KNaFeSi4O10 (P-1) by r²SCAN+U (remark: the magnetic order is undecided) => magnetic moment per atom 0.24 μ_B/atom
BiCsSr (Pnma, No. 62) by r²SCAN => atomic volume 46.5 Å³/atom
CaHfO$_{3}$ (R3c, No. 161) by HSE => theoretical min. direct gap 6.42 eV
omega-phase Ti (10$\bar{1}$1) surface by r²SCAN => surface energy 2.20 J m⁻² [expt.: Ti (phase not stated): mean surface energy 1.69 J/m² (at the melting point)]
Cu$_{2}$S$_{4}$SiSr (I$\bar{4}$2m, No. 121) by r²SCAN+rVV10 => ΔE$_{f}$ -1.04 eV/atom
CoFeNi$_{2}$ (P4/mmm, No. 123) by r²SCAN => maximum local magnetic moment 3.04 μB, μ$_{0M}$ 1.60 T, magnitude of the spin polarisation P at the Fermi energy 54 %, ferromagnetic stabilization energy relative to the lowest competing magnetic order 127 meV per magnetic atom
Ba$_{2}$O$_{5}$W (Pnma, No. 62) by HSE => theoretical band gap 4.27 eV [expt.: band gap 3.9 eV (powder, UV-vis diffuse reflectance)]
K$_{2}$PdS$_{2}$ (Immm, No. 71) by optB86b-vdW => magnetic moment per atom 0.00 μ_B/atom
FeMnO$_{4}$V (Imma, No. 74) by r²SCAN+U => magnetic moment per atom 0.29 μ_B/atom
AcCmIn$_{2}$Po$_{4}$ (I$\bar{4}$m2, No. 119) by r²SCAN => atomic volume 39.0 Å³/atom
F$_{2}$Mn$_{3}$O$_{2}$ (P$\bar{4}$m2, No. 115) by r²SCAN+U => atomic volume 13.2 Å³/atom
Mg2Ni2MnF10 (P42/mnm) by r²SCAN+U => atomic volume 11.4 Å³/atom
AgGaO$_{2}$ (Pna2$_{1}$, No. 33) by r²SCAN+rVV10 => ΔE$_{f}$ -1.36 eV/atom
As$_{6}$Ru$_{7}$Sc$_{2}$Ti$_{2}$ (Fmmm, No. 69) by r²SCAN => B$_{0}$ 193 GPa
chalcopyrite-type AgFeS$_{2}$ by r²SCAN => magnetic moment per atom 0.00 μ_B/atom
Cu$_{2}$MgTe$_{2}$ (P$\bar{3}$m1, No. 164) by r²SCAN => magnetic moment per atom 0.00 μ_B/atom